DFT results

compound, symmetry, system, method, remark, result, lab value
a-Ti0.8Ca0.2O1.8 in contact with Si, -, -, r²SCAN with hybrid band edges, a learned potential made the glass; this method failed its lab check, conduction band offset of the insulator with respect to the semiconductor 0.286 eV, -
Ba3Sn2O7, I4/mmm, "Al on Sn's site, in the growth that favours it most", r²SCAN with HSE06 band edges, further charges may be stable, energy of formation for net charge 0 with the electron chemical potential at the VBM 1.80 eV, -
trigonal YFeIrO6, "P-31c, #163", 193Ir nuclear gamma resonance (NGR) spectrum, r2SCAN, -, iridium quadrupole splitting Δ 0.53 mm/s; electric field gradient Vzz at Ir 3.46 ×10²¹ V/m²; asymmetry parameter η of the Ir EFG tensor 0.00, -
monoclinic Ba2PtAu, "P21/m, #11", 197Au nuclear gamma resonance (NGR) spectrum, r2SCAN, -, gold quadrupole splitting Δ 1.88 mm/s; electric field gradient Vzz at Au 17.4 ×10²¹ V/m²; asymmetry parameter η of the Au EFG tensor 0.33, -
monoclinic Co(SO4)2, "C2/m, #12", at T = 300 K, r²SCAN+U+rVV10, -, lattice thermal conductivity along the c axis within a single 100 nm grain 14 W/m-K, -
tetragonal YCo12, "I4/mmm, #139", -, r²SCAN+SOC, -, yttrium orbital moment m_orb for S ∥ a -0.019 μB, -
double perovskite Ca2InOsO6, -, -, r2SCAN, -, electric field gradient Vzz at Os -2.48 ×10²¹ V/m²; asymmetry parameter η of the Os EFG tensor 0.88; magnitude of CQ(Os) 51.6 MHz; highest-frequency Os NQR line 28.9 MHz, -
monoclinic Ba2Sn3O8, "C2/m, #12", "Ba_Sn, Wyckoff site 4h, x = 0, y = 0.26, z = 0.5", r²SCAN with HSE06 band edges, further charges may be stable, zero-phonon line (ZPL) for electron capture at q = -1 2.02 eV; Franck-Condon shift dFC for capture of an electron by a center of charge -1 1.21 eV; mean energy of the phonons coupled to electron capture by a center of charge -1 51 meV; lower bound on the Huang–Rhys factor S for electron capture in charge state -1 23.9; classical nonradiative multiphonon (NMP) barrier for electron capture in charge state -1 0.14 eV; vertical emission energy for radiative electron capture by the -1 state 0.81 eV, -
CaTa2O6, P42/mnm, at 300 K, r2SCAN, -, a-axis κph within one 100 nm crystallite 3.6 W/m-K; κL along b in a single 100 nm grain 3.6 W/m-K, -
Sr2IrN2, I4/mmm, -, r2SCAN, -, magnitude of CQ(Ir) 1441 MHz; highest-frequency Ir NQR line 720 MHz, -
monoclinic La3Co3Au, "P21/m, #11", -, r2SCAN, -, magnitude of the Co spin magnetic moment with spin-orbit coupling 1.60 μB, -
rhombohedral Pu2Ir3Zn, "R-3m, #166", -, r2SCAN, -, electric field gradient Vzz at Ir 26.9 ×10²¹ V/m²; asymmetry parameter η of the Ir EFG tensor 0.92; magnitude of CQ(Ir) 532 MHz; highest-frequency Ir NQR line 301 MHz, -
triclinic sodium pyrosulfate, "P-1, #2", at T = 300 K, r2SCAN, -, frequency below which phonons contribute 50% of κL 64 cm⁻¹, -
tetragonal garnet calcium metagermanate, -, "Al_Ge, Wyckoff 8d, x = 0, y = 0, z = 0.5, optimal growth conditions for forming this defect", r²SCAN with HSE06 band edges, further charges may be stable, defect formation energy E^f for a mid-gap Fermi level 0.52 eV, -
NaBaP3O9, P212121, at 600 K, r2SCAN, -, four-phonon share of heat-carrying phonon scattering in per cent 18; off-diagonal contribution to lattice thermal conductivity in percent 48, -
RhPb on Ge(001), -, -, r2SCAN, -, specific interfacial energy 0.19 J/m², -
a-AlO1.09N0.27 in contact with Ge, -, -, r2SCAN, a learned potential made the glass; this method failed its lab check, insulator mass density ρ 2.942 g/cc; optical dielectric constant of the insulator 2.980, -
Ca8Pd5Au, I-4, 197Au Mössbauer spectrum, r2SCAN, -, gold quadrupole splitting Δ -0.96 mm/s; electric field gradient Vzz at Au -9.07 ×10²¹ V/m²; asymmetry parameter η of the Au EFG tensor 0.00, -
LaIr4In6, I-42m, -, r2SCAN, -, electric field gradient Vzz at Ir 20.1 ×10²¹ V/m²; asymmetry parameter η of the Ir EFG tensor 0.18, -
tetragonal WPdAu, "P4/nmm, #129", -, r2SCAN, -, electric field gradient Vzz at W -2.90 ×10²¹ V/m², -
tetragonal Cu2ZnO4, "I41/amd, #141", mobile holes (h⁺), HSE06+SOC, -, thermopower at 900 K for a doping level of 1e+18 cm⁻³ 887 μV K⁻¹; thermopower at 900 K for a doping level of 1e+19 cm⁻³ 688 μV K⁻¹; thermopower at 900 K for a doping level of 1e+20 cm⁻³ 490 μV K⁻¹; thermopower at 900 K for a doping level of 1e+21 cm⁻³ 291 μV K⁻¹, -
rhombohedral SrCo2(AsO4)2, "R-3, #148", at T = 300 K, r²SCAN+U, -, Cv-weighted anharmonic phonon linewidth as % of frequency 5.4, -
tetragonal ScCoGe, "P4/nmm, #129", -, r²SCAN+SOC, -, Co orbital magnetic moment (spin quantization axis along c) 0.056 μB; cobalt orbital moment m_orb for S ∥ a 0.048 μB, -
Au2Zn2In, I4/mmm, -, r2SCAN, -, electric field gradient Vzz at Au -27.5 ×10²¹ V/m²; asymmetry parameter η of the Au EFG tensor 0.00; magnitude of CQ(Au) 363 MHz; highest-frequency Au NQR line 182 MHz, -
monoclinic RbAuS3, "C2/c, #15", -, r²SCAN+rVV10, -, magnitude of CQ(Au) 738 MHz; highest-frequency Au NQR line 370 MHz, -
monoclinic manganese phosphorus trisulfide, "C2/m, #12", -, r2SCAN, -, Néel temperature 108 K; TMF 197 K; θCW -236 K; magnon bandwidth 20 meV; max. magnon speed 11 km/s; minimum magnon velocity v_min 1.0 km/s, "Néel temperature = 78 K (roughly, from the magnetic susceptibility, on a single crystal), Curie-Weiss temperature = -217 K, highest magnon energy = 11.55 meV (at 1.8 K, by inelastic neutron scattering, on a single crystal)"
Hf2FeCo3, R-3m, -, r²SCAN+SOC, -, Hf orbital magnetic moment (spin quantization axis along c) -0.037 μB; hafnium orbital moment m_orb for S ∥ a -0.036 μB, -
tetragonal InCrAsO6, "P42nm, #102", -, r²SCAN+SOC, -, magnetocrystalline anisotropy constant 0.040 MJ/m³; MAE 0.023 meV per magnetic atom, -
MnRh4Zn2Ge, P4/mmm, -, r²SCAN+SOC, -, magnetocrystalline anisotropy constant 0.29 MJ/m³; MAE 0.20 meV per magnetic atom, -
monoclinic Cu2Ga2Te3S, "C2, #5", -, r²SCAN+rVV10, -, rms vibrational amplitude of copper along a single axis at T = 0 K 0.052 angstrom; rms vibrational amplitude of gallium along a single axis at T = 0 K 0.045 angstrom; rms vibrational amplitude of tellurium along a single axis at T = 0 K 0.038 angstrom; rms vibrational amplitude of sulfur along a single axis at T = 0 K 0.050 angstrom, -
monoclinic NiRhCu, "P21/m, #11", -, r²SCAN+SOC, -, magnetocrystalline anisotropy constant 0.077 MJ/m³; MAE 0.0087 meV per magnetic atom, -
orthorhombic CaAu2Ge, "Cmcm, #63", -, r2SCAN, -, electric field gradient Vzz at Au -14.9 ×10²¹ V/m²; asymmetry parameter η of the Au EFG tensor 0.31, -